Formula	Space group	Case	Functional	Calculated band gap [eV]	experiment
monoclinic CoCrP2	P21/m	(010) slab, film thickness 7.7 Å	r²SCAN	0.00	-
tetragonal Nb5Se4	I4/m	(110) slab, film thickness 13.9 Å	HSE06	0.00	bulk Nb5Se4 (I4/m): band gap 0 eV (a metal, no gap)
monoclinic Li4Sr4As3P	Pm	-	HSE06	1.74	-
monoclinic NiAuSn4	P21/c	(010) slab, film thickness 12.7 Å	HSE06	0.00	-